Simulation summary

Calculations on FrAgSnCl5F [P1] with PET-MAD-S 1.6+D3(BJ) (machine-learned potential) (remark: doubtful: it relaxed to a cell whose proportions differ from the given one's by over 8%) yield a bulk modulus of 17 GPa.
Calculations on a (100)-oriented surface of CoAg2Ba2O2Se2 [I4/mmm] (4.0 Å slab) with HSE06 yield a net moment of 0.33 μB/atom.
With MS-B86bl, we obtain for Pd8NbTa3 [Immm] (remark: doubtful: it includes the strain energy of another functional's geometry) an energy of formation of -0.47 eV/atom.
Calculations on a (100)-oriented slab of Zn4Ni2Y (about 10 Å thick, orientation given in the ordered crystal's axes, with mercury in place of the outermost zinc) with HISS yield a work function of 4.40 eV.
Calculations on a (100) film of BaCdBiF (about 9 Å thick (on the ordered crystal's own axes)) with HISS yield a calculated band gap of 1.09 eV.
With r2SCAN, we obtain for a (11-20)-oriented surface of Ni2CoFe [P-3m1] (6.2 Å slab) a net moment of 1.62 μB/atom.
Calculations on a neutral O interstitial in α-BaZrP2O8 [C2/m] (36-atom cell) with BLYP yield a calculated widest gap near the Fermi level of 3.393 eV and a calculated gap between filled and empty levels of 3.393 eV.
Calculations on boron substituting for silicon in InNaSi2O6 [C2/c] (1-in-8 replacement) with r2SCAN+rVV10 yield a net spin moment of the cell of 1 μB and a largest spin moment on one atom of 0.595 μB.
Calculations on Au2Pd6Zr [C2/m] with HSE06 yield a calculated band gap of 0.00 eV.
Calculations on a neutral platinum self-interstitial in CuPt4Y2Ge3 [P-4m2] (30-atom supercell) with PBEsol yield a density of states within about 0.4 eV of the Fermi level of 0.430 states/eV per atom.
With PBEsol, we obtain for NiPt5Ge3 [Amm2] a bulk modulus of 200 GPa.
With optB88-vdW, we obtain for PdRu4Si5 [P4/mmm] (remark: doubtful: it includes the strain energy of another functional's geometry) an energy of formation of -0.31 eV/atom.
Calculations on the (101) surface of Ba3Ni2O6 [I4/mmm] (3.8 Å film) with r2SCAN yield a density of states within about 0.2 eV of the Fermi level of 0.395 states/eV per atom, a spin polarisation near the Fermi level of 17.77 % and a largest spin moment on one atom of 0.953 μB.
Calculations on Ta2Hf3S2Se8 [P1] with r2SCAN+D3(BJ) yield a lattice constant a of 3.608 Å, a lattice constant b of 8.855 Å and a lattice constant c of 11.34 Å.
Calculations on bismuth substituting for magnesium in cubic magnesium peroxide (1-in-16 replacement) with PBEsol yield a substitution energy of 4.82 eV.
Calculations on Y2PdAg [P4/mmm] with r2SCAN yield a density of states within about 0.4 eV of the Fermi level of 0.659 states/eV per atom.
Calculations on gallium substituting for silicon (next to 4 C) in Sn2Si3C2Ge3 [I-4m2] (1-in-15 replacement) with PBEsol yield a substitution energy of -0.67 eV.
Calculations on In substituting for Mg in MgCd2ZnTe4 [P1] (1 in 4) with LDA (remark: doubtful: it includes the strain energy of another functional's geometry) yield a substitution energy of 1.80 eV.
With N12, we obtain for gallium substituting for cadmium in Hg3CdSe4 [I-42m] (1-in-4 replacement) a substitution energy of 0.11 eV.
With PBEsol, we obtain for Ir6Fe3Ni5 [Amm2] a Poisson's ratio (Hill average) of 0.274, a longitudinal speed of sound in a polycrystal of 5.375 km/s, a transverse speed of sound in a polycrystal of 2.998 km/s and an elastic Debye temperature of 431.3 K.
With r2SCAN+SOC, we obtain for the (100) surface of PtPb2 [I4/mcm] (13.9 Å film) a surface energy of 0.26 J/m2.
Calculations on a neutral platinum antisite on the magnesium site in PtY3Mg3Si2 [P-62m] (27-atom supercell) with r2SCAN yield a mean outward shift of the defect site's first shell of neighbours of -0.048 Å and a largest shift of a host atom of 0.126 Å.
Calculations on reidite (zirconium silicate) with DD-r2SCANH yield a calculated widest gap near the Fermi level of 7.075 eV and a calculated gap between filled and empty levels of 7.075 eV. Experimentally, ZrSiO4 (phase not stated) has a band gap of 6.5 eV (approximate).
Calculations on the (100) surface of MoPt4 [I4/m] (12.4 Å film) with HISS (remark: doubtful: it includes the strain energy of another functional's geometry) yield a surface energy of 2.74 J/m2.
With PET-MAD-S 1.6 (machine-learned potential), we obtain for Cd2Cu4SiGeSe4Te4 [P1] a volume of 25.4 Å³/atom.
With r2SCAN, we obtain for a (110)-oriented slab of Pt4MoW (thickness ~8 Å, Ti replacing the outermost Mo atoms) a work function of 4.96 eV.
With MS0, we obtain for a neutral iron monovacancy (site 3 of 3) in RhFe5 [P-3m1] (36-atom supercell) a density of states within about 0.4 eV of the Fermi level of 0.704 states/eV per atom, a spin polarisation near the Fermi level of -8.01 %, a net spin moment of the cell of 83.06 μB and a largest spin moment on one atom of 2.857 μB.
Calculations on a (010)-oriented slab of Sn5In (~14 Å slab cut parallel to the {110} planes of the tetragonal parent structure) with HSE06 yield a calculated band gap of 0.00 eV.
With SevenNet-l3i5 (machine-learned potential), we obtain for Pb4SeS2 [C2/m] an energy of formation of -0.37 eV/atom.
With HSE06, we obtain for Bi substituting for Sb in MnSb2O6 [P-31m] (16.7% Bi) a calculated widest gap near the Fermi level of 2.010 eV, a calculated gap between filled and empty levels of 2.010 eV, a net spin moment of the cell of 15 μB and a largest spin moment on one atom of 4.533 μB. Experimentally, MnSb2O6 (P321) has a band gap of 1.78 eV (nanostructure, photoacoustic spectroscopy).
Calculations on Ta substituting for Ti in ZrTi2N4 [Cmcm] (1 in 12) with SCAN+rVV10 (remark: doubtful: it includes the strain energy of another functional's geometry) yield a substitution energy of 0.23 eV.
Calculations on P substituting for N (site 3 of 8) in InAlN2 [Pm] (1 in 16) with r2SCAN yield a lattice constant a of 7.952 Å, a lattice constant b of 3.354 Å, a lattice constant c of 8.019 Å, a mean distance from the doped site to its 4 nearest neighbours of 2.296 Å and a change in volume per atom of 4.022 %.